First-principles data

NiCu6 [C2/m] / DFT-LDA (remark: doubtful: it includes the strain energy of another functional's geometry) / E_form 0.02 eV per atom
In2ScAlN4 [P2/m] / PET-OMat-S+D3(BJ) (machine-learned potential) / E_form -0.70 eV per atom
As2 B5 P3 [Imm2] / r2SCAN meta-GGA / E_form -0.33 eV per atom
Er1 Ni4 Sb4 Y3 [P4̄3m] / PET-OMat-S (machine-learned potential) / E_form -0.90 eV per atom
Hf2Zr2AuCu [C2/m] / DFT (PBE) (remark: doubtful: it includes the strain energy of another functional's geometry) / E_form -0.28 eV per atom
Al1 In4 N8 Y3 [C222] / SevenNet-l3i5+D3(BJ) (machine-learned potential) / E_form -0.75 eV per atom
Ca1 Mg4 O24 Pb1 S6 [P3̄] / LAK (remark: doubtful: it includes the strain energy of another functional's geometry) / E_form -2.18 eV per atom
S5 Se1 Zr3, 2D sheet / DFT (PBE) (remark: doubtful: it includes the strain energy of another functional's geometry) / E_form -1.55 eV per atom
W2GeSi3 [Amm2] / DFT (PBEsol) (remark: doubtful: it includes the strain energy of another functional's geometry) / E_form -0.32 eV per atom
WMoS4 [Pmma], sheet, 1 layer / DFT (PBE) (remark: doubtful: it includes the strain energy of another functional's geometry) / E_form -0.87 eV per atom
Br3 Sb1 [C2/m] / PBE+D3(BJ) / E_form -0.84 eV per atom [experiment: Br3 Sb1 (phase not stated): formation enthalpy -259 kJ/mol (298 K)]
YNi2Si2 [I4/mmm] / DFT-LDA / E_form -0.90 eV per atom
ordered TiTa₀.₅Nb₀.₅O₄ [Immm] / MS2 (remark: doubtful: it includes the strain energy of another functional's geometry) / E_form -2.99 eV per atom
CaBe2Ge2 [P4/nmm] / MACE-MPA-0 (machine-learned potential) / E_form -0.27 eV per atom
A-La₂O₃ / DFT (PBE) (remark: doubtful: it includes the strain energy of another functional's geometry) / E_form -3.44 eV per atom [experiment: formation enthalpy -1793.7 kJ/mol (A-type hexagonal)]
C1 Ta1 Ti1 [Imma] / DFT (PBE) (remark: doubtful: it includes the strain energy of another functional's geometry) / E_form -0.63 eV per atom
Mg2SnZnO4 [Cmmm] / DFT (PBEsol) / E_form -1.77 eV per atom
ordered Zr₀.₅Ti₀.₅O₂ [C2/m] / DFT (PBEsol) / E_form -3.28 eV per atom [experiment: ZrTiO4 (alloy, Pbcn): formation enthalpy -2024 kJ/mol (298 K, oxide-melt solution calorimetry)]
Hf3ZrN4 [Pmmm] / DFT (PBEsol) / E_form -1.98 eV per atom
ordered W₀.₁₂₅Mo₀.₈₇₅N [P2/m] / PET-OMAD-S (machine-learned potential) / E_form -0.58 eV per atom
Ge2BiSb3Te2Se6 [Cm] / DFT (PBEsol) / E_form -0.15 eV per atom
W2MoS3Se3 [Cm] / PET-OMAD-S (machine-learned potential) (remark: doubtful: it includes the strain energy of another functional's geometry) / E_form -0.77 eV per atom
B2 CoAl [Pm3̄m] / DFT (PBE) (remark: doubtful: it includes the strain energy of another functional's geometry) / E_form -0.60 eV per atom [experiment: formation enthalpy -26 kcal/mol, or -0.564 eV/atom (298 K)]
ordered Mg₀.₅Cd₀.₅Te₀.₅Se₀.₅ [I2₁2₁2₁] / PET-OMat-S (machine-learned potential) / E_form -0.79 eV per atom
ilmenite CdSnO3 [R-3] / BLYP / E_form -1.50 eV per atom
γ-InSe, 2D sheet, 1 ML / PET-OMat-S (machine-learned potential) (remark: doubtful: it includes the strain energy of another functional's geometry) / E_form -0.52 eV per atom
zinc-blende ZnSe [F4̄3m] / DFT (PBEsol) / E_form -0.67 eV per atom [experiment: formation enthalpy -39.1 kcal/mol (stilleite, 298 K)]
ordered InAs₀.₅P₀.₂₅Sb₀.₂₅ [P4̄2m] / DFT (PBEsol) / E_form -0.14 eV per atom
Au1 Pt1 [P6̄m2] / r2SCAN+rVV10 / E_form 0.05 eV per atom
Al1 Hf1 Zr1 [Ima2] / DFT (PBE) (remark: doubtful: it includes the strain energy of another functional's geometry) / E_form -0.26 eV per atom
Al1 As6 B3 In2 [Cm] / DFT-LDA / E_form 0.08 eV per atom
As5 Ga4 In2 P1 [Cm] / DFT-LDA (remark: doubtful: it includes the strain energy of another functional's geometry) / E_form -0.27 eV per atom